In3Al2P3Sb2 in #160; r²SCAN (remark: without LO-TO splitting); highest zone-center phonon frequency: 428 cm-1
CsAuF5 in #12; HISS (remark: without LO-TO splitting); highest zone-center phonon frequency: 635 cm-1
VFeO3 in R3; r²SCAN (remark: doubtful; without LO-TO splitting); highest zone-center phonon frequency: 577 cm-1
Mg3RhGa2 in #71; PBEsol (remark: without LO-TO splitting); highest zone-center phonon frequency: 300 cm-1
RuCuSn in P4/nmm; PBEsol (remark: without LO-TO splitting); highest zone-center phonon frequency: 213 cm-1
GaAlN2 in #123, at 3 GPa; HSE06 (remark: without LO-TO splitting); highest zone-center phonon frequency: 690 cm-1
LaAuAs in P63/mmc; optPBE-vdW (remark: without LO-TO splitting); highest zone-center phonon frequency: 173 cm-1
rutile MoO2, +3.6% shear strain between [110] and [001]; SevenNet-l3i5 (machine-learned potential) (remark: without LO-TO splitting); highest zone-center phonon frequency: 823 cm-1; vs experiment: MoO2 (monoclinic, P21/c): highest zone-centre phonon = 740 cm⁻¹ (film, Raman spectroscopy)
MgScS2 in #166; PBEsol (remark: without LO-TO splitting); highest zone-center phonon frequency: 309 cm-1
Al2In2BiAsSb2 in #42; r²SCAN (remark: without LO-TO splitting); highest zone-center phonon frequency: 322 cm-1
ScLaAl2Si2 in #164; PBEsol (remark: without LO-TO splitting); highest zone-center phonon frequency: 443 cm-1
In3GaAlSb5 in Cm; PET-OMat-S+D3(BJ) (machine-learned potential) (remark: without LO-TO splitting); highest zone-center phonon frequency: 302 cm-1
PbBrI in #166, +2% biaxial strain in the (0001) plane, other dimensions held; r2SCAN+D3(BJ) (remark: without LO-TO splitting); highest zone-center phonon frequency: 127 cm-1
Ti4Te3Se in C2; PET-OMat-S (machine-learned potential) (remark: without LO-TO splitting); highest zone-center phonon frequency: 271 cm-1
Ti2Se3 in R-3c, +1% biaxial strain in the (0001) plane; r²SCAN (remark: without LO-TO splitting); highest zone-center phonon frequency: 321 cm-1
VGe in #198; r²SCAN (remark: without LO-TO splitting); highest zone-center phonon frequency: 336 cm-1